First-principles data

When ordered MoS₀.₅Se₁.₅ (P3̄m1, trigonal) is calculated with DFT-LDA, the CBM effective mass is 0.63 mₑ.

We ran r2SCAN+rVV10 on InGaSSe (R3m, rhombohedral) (uniaxial strain ε = +1.5% along [112̄0]) and found that its CBM effective mass is 0.15 mₑ.

Measurements on unstrained WSe2 (P63/mmc) find a volume of 20.15 Å³/atom (diffraction). When 2H-WSe₂ (+0.8% equibiaxial strain in (0001)) is calculated with GFN1-xTB (tight binding), the average volume per atom is 19.1 Å³ per atom.

Measurements on Sn3N4 (γ, spinel, Fd-3m) find a band gap of 1.55 eV. We ran r2SCAN meta-GGA on β-Sn3N4 (P63/m) (started as P63) and found that its calculated Eg is 0.54 eV.

We ran LDA (VWN) on WGeO₄ (P4/mmm, tetragonal) and found that its calculated Eg is 0.00 eV.

As measured, PtSe2 (P-3m1) has a density of 9.53 g/cm³ and a = 3.72, c = 5.06 Å (CdI2 type (C6)). We ran r2SCAN+D3(BJ) on 1T-PtSe2 (P-3m1) and found that its density is 9.323 g/cc, its ⟨dNN⟩ is 2.514 angstrom, its lattice parameter a is 3.732 angstrom, its c-axis lattice parameter is 5.213 angstrom and its mean Se-site bond distance (CN = 3) is 2.514 angstrom.

We ran DFT (PBE) on ZrTiN (Pmn2₁, orthorhombic) and found that its average volume per atom is 14.3 Å³ per atom.

When ordered Sn₀.₂₅Ge₀.₇₅O₂ (Cmmm, orthorhombic) is calculated with r2SCAN+D3(BJ), the CBM effective mass is 0.24 mₑ.

We ran HSE06@PBE on HfSiC₂ (P6₃mc, hexagonal) (-0.75% equibiaxial strain in (0001)) and found that its calculated direct band gap is 1.645 eV.

We ran r2SCAN meta-GGA on GeMo₃C₃Sn (P3m1, trigonal) and found that its electronic DOS in a window of about ±0.2 eV centered on the Fermi energy is 0.495 states/eV per atom.

As measured, AlH3 (R-3c) has a formation enthalpy of -11 kJ/mol (298 K, polymeric solid). We ran DFT (PBEsol) on AlH3 (R-3c) (remark: doubtful: it includes the strain energy of another functional's geometry) and found that its E_f is -0.07 eV/atom.

Measurements on unstrained GaN (P63mc) find a volume of 11.52 Å³/atom (diffraction). We ran r2SCAN meta-GGA on wurtzite GaN (P6₃mc, hexagonal) (+0.75% equibiaxial strain in (0001)) and found that its average volume per atom is 11.8 Å³ per atom.